First-principles data

compound; symmetry; method; remark; formation energy per atom [eV/atom]; measured
monoclinic Sr2Ca2Zn2P2BiSb; Cm; HSE06; -; -1.0; -
In4TeSeS2; Cm; SCAN; doubtful: it includes the strain energy of another functional's geometry; -0.6; -
monoclinic BaAs2Bi; C2/m; r2SCAN; -; -0.7; -
La2AsS; P4/mmm; r2SCAN+D3(BJ); -; -2.2; -
monoclinic MoW2Ta; C2/m; r2SCAN+rVV10+SOC; -; -0.1; -
ScTiNO2; I212121; r2SCAN; -; -2.9; -
HfSe2Br2; C2/m; MACE-MPA-0+D3(BJ) (machine-learned potential); -; -1.3; -
tetragonal dimanganese antimonide; P4/nmm; PET-OMat-S (machine-learned potential); not the ground state; 0.1; formation enthalpy -27 kJ/mol (give or take 0.015, at 298 K, by direct synthesis calorimetry)